Calculations on Ag2Cu2TeO6 (space group C2/m) with PBEsol+U yield a largest local spin magnetic moment μ_spin of 0.719 μ_B.
Calculations on SiGe5N8 (space group I-4) (+1.5% biaxial strain in the (001) plane, other dimensions held) with PBE0 yield a calculated smallest direct gap of 4.106 eV.
Calculations on WRe3 (space group P4/mmm) with DFT (PBE) (remark: doubtful) yield a mean magnitude of the group velocity on the Fermi surface of 6.240 10⁵ m/s.
With DFT (PBE), we obtain for YSc₂InN₄ (space group No. 119) ((001) biaxial strain, ε∥ = +2%, ε⊥ = 0) an average nearest-neighbour interatomic distance of 2.277 Å, a minimum first-shell distance around Y of 2.389 Å and a longest Y bond length in the first coordination shell of 2.416 Å.
With AM05, we obtain for MgSiPAs (space group No. 160) (biaxially strained by -1.5% in the (0001) plane) a near-Fermi-level density of states (DOS, window half-width ≈ 0.2 eV) of 0.384 states/eV per atom and a mean magnitude of the group velocity on the Fermi surface of 3.732 10⁵ m/s.
With DFT (PBEsol), we obtain for Ga₂AlBAs₄ (space group No. 6) a volume per atom of 20.3 Å3/atom.
With DFT (PBEsol), we obtain for Ni₃Au₃Sn₂ (space group No. 25) an E_form of -0.04 eV atom⁻¹.
Calculations on Al₄Se₃S (space group No. 156) with PBE+D3(BJ) yield a minimum optical phonon frequency ω_min at the Γ point (imaginary modes negative) of 21.93 cm^-1, an orientationally averaged electronic relative permittivity εr,∞ of 6.545, a directionally averaged long-wavelength refractive index of 2.558 and a refractive index difference ne − no of -0.324.
Calculations on ZnAl2P2I2 (space group R3m) (at 1 GPa) with DFT-LDA yield a volume per atom of 24.7 Å3/atom.
Calculations on SrCu₂SnSe₄ (space group No. 40) with PET-OMAD-S (machine-learned potential) yield a volume per atom of 24.1 Å3/atom.
With rev-vdW-DF2, we obtain for PbGeMo₂Te₆ (space group No. 146) (biaxially strained by +3% in the (0001) plane) a volume per atom of 30.4 Å3/atom.
With PBE+U, we obtain for YNi3Al4O12 (space group Im-3) a largest local spin magnetic moment μ_spin of 1.220 μ_B.
With DFT (PBEsol), we obtain for HfTiSi₂ (space group No. 166) a volume per atom of 17.1 Å3/atom.
With DFT (PBE), we obtain for SrMn₂O₄ (space group No. 15) an a-axis length of 8.497 Å, a cell length b of 9.845 Å, a lattice constant c of 6.010 Å, a calculated density of 4.883 g/cm3, an average nearest-neighbour interatomic distance of 1.983 Å and a conventional unit cell angle β of 135.0 °.
Calculations on WHfSe₂Te₂ (space group No. 187) (-1% [11-20] uniaxial strain) with r²SCAN+D3(BJ) yield a near-Fermi-level density of states (DOS, window half-width ≈ 0.2 eV) of 0.274 states/eV per atom, a strain energy per atom of 0.704 meV per atom and a uniaxial stress (tension positive) of -0.620 GPa.
With GFN1-xTB (tight binding), we obtain for Ge7Si (space group Amm2) (+2.25% shear strain between [001] and [100]) (remark: without LO-TO splitting) a maximum zone-center phonon frequency (no LO-TO splitting) of 314 cm^-1.
With DFT (r2SCAN), we obtain for HfZr2TiO8 (space group I-42m) (+1.6% uniaxial strain along [001], other dimensions held) a me* of 2.98 m₀.
Calculations on CdZnF₄ (space group No. 65) (at 12 gigapascals) with PET-MAD-S 1.6+D3(BJ) (machine-learned potential) yield a volume per atom of 12.0 Å3/atom.
With LAK, we obtain for In2Ga2SeTe3 (space group Fmm2) (at 4.5 GPa) a volume per atom of 28.5 Å3/atom.
Calculations on HfV₃O₈ (space group No. 10) with PET-OMat-S (machine-learned potential) yield a volume per atom of 10.9 Å3/atom.
With DFT (PBEsol), we obtain for Mn₆Zn₂CSe (space group No. 123) a net magnetization of 1.20 μ_B/atom.
With GFN1-xTB (tight binding), we obtain for body-centered cubic Nb a G_VRH of 35.32 GPa, an isotropic Young's modulus in the Voigt–Reuss–Hill (VRH) scheme of 94.83 GPa, a single-crystal elastic constant C11 of 141.5 GPa, a single-crystal elastic constant C12 of 79.77 GPa, a single-crystal elastic constant C44 of 38.63 GPa and a VRH Poisson's ratio of 0.343. In experiments on it, the shear modulus is 37.5 GPa (bcc, polycrystal, 298 K, commercial purity), the Young's modulus is 105 GPa (293 K, isotropic aggregate), the C11 is 247 GPa (bcc), the C12 is 134 GPa (single crystal, 300 K), the C44 is 28.69 GPa (298 K, ultrasonic pulse superposition) and the Poisson's ratio is 0.39 (298 K).
With DFT (PBE), we obtain for SnSiO₄ (space group No. 65) (biaxially strained by -1.5% in the (001) plane) a volume per atom of 10.0 Å3/atom.
With DFT (r2SCAN), we obtain for Ba₂LaSbO₆ (space group No. 148) (biaxially strained by +2% in the (0001) plane) a strain energy per atom of 8.451 meV per atom and an average in-plane stress (σxx + σyy)/2 (tensile > 0) of 4.171 GPa.
Calculations on SrMgB₈ (space group No. 31) with DFT (PBE) yield a near-Fermi-level density of states (DOS, window half-width ≈ 0.4 eV) of 0.029 states/eV per atom.
With DFT (r2SCAN), we obtain for Sc₂CrO₅ (space group No. 36) a largest local spin magnetic moment μ_spin of 2.110 μ_B.
With DFT (PBE), we obtain for TiNbC₂ (space group No. 123) a volume per atom of 10.8 Å3/atom.
With DFT (PBEsol), we obtain for Al3S4 (space group Fd-3m) (+1.12% shear strain between [001] and [110]) a near-Fermi-level density of states (DOS, window half-width ≈ 0.4 eV) of 0.232 states/eV per atom, a strain energy per atom of 0.192 meV per atom and a shear stress of 0.327 GPa.
Calculations on wurtzite InAs (biaxially strained by +3% in the (0001) plane) with GFN1-xTB (tight binding) yield a strain energy per atom of 13.41 meV per atom and an average in-plane stress (σxx + σyy)/2 (tensile > 0) of 2.502 GPa.
Calculations on CuAu-ordered Ga2PAs (space group P-4m2) with PBE+D3 yield a volume per atom of 22.0 Å3/atom.
With PET-OMAD-S (machine-learned potential), we obtain for ZB InP a K0 of 63 GPa. In the lab, it shows a bulk modulus of 71 GPa (from measured elastic constants).
With DFT (r2SCAN), we obtain for Ti (space group No. 229) a near-Fermi-level density of states (DOS, window half-width ≈ 0.2 eV) of 2.213 states/eV per atom, a mean magnitude of the group velocity on the Fermi surface of 2.958 10⁵ m/s, a single-crystal elastic constant C11 of 88.68 GPa, a single-crystal elastic constant C12 of 124.0 GPa and a single-crystal elastic constant C44 of 43.92 GPa.